Simulation summary

ScClF2 (space group Cmcm) | G0W0 from r2SCAN, before the exciton | calculated band gap by G0W0, before the exciton: 7.67 eV
CsBiO(SO4) (space group P-1), (10-1) surface plane | r²SCAN | surface energy: 0.18 J/m2
Hf3Mo2Si3 (space group P63/mcm) | r²SCAN | mean energy of a set of vacancies: 2.26 eV
WPd8 (space group I4/mmm), (301) surface plane | r²SCAN | work function: 5.00 eV
half-Heusler MnCoSb (space group F-43m), (210) surface plane | r²SCAN | surface energy: 1.50 J/m2
Ta3HgC2S2 (space group R-3m), (0001) surface plane | r²SCAN | surface energy: 0.13 J/m2
NaHf5Ti2Si7Te7 (space group Cc) | r²SCAN | bulk modulus: 36 GPa
Ho3Cu3AlSi2 (space group Pnma) | r²SCAN | formation energy: -0.63 eV/atom
AgTaO3 (space group Pnma) | GGA-PBEsol | magnetic moment: 0.00 μB/atom
SrZnO2 (space group Pnma) | HSEsol | volume: 13.3 Å³/atom [expt.: volume 13.90 Å³/atom (diffraction)]
Li2MgSiTe4 (space group I-4) | r²SCAN | density: 3.88 g/cm³ | energy above competing phases: 4 meV/atom | cohesive energy: 3.08 eV/atom
Rb4P3 (space group Cmcm) | r2SCAN+rVV10 | volume: 32.8 Å³/atom